MnN [P63/mmc]; r2SCAN linear response, Monte Carlo; Néel temperature by linear response: 1082 K; vs experiment: MnN (tetragonally distorted NaCl-type, I4/mmm): Néel temperature = 650 K
orthorhombic perovskite SrTcO3 [Pnma], transition: Néel; r2SCAN linear response, Monte Carlo; Néel temperature by linear response: 793 K; vs experiment: SrTcO3 (Pm-3m): Néel temperature = 1023 K
tetragonal BaYCuFeO5 [I4/mmm]; r2SCAN linear response, Monte Carlo; Néel temperature by linear response: 428 K; vs experiment: BaYCuFeO5 (phase not stated): Néel temperature = 446 K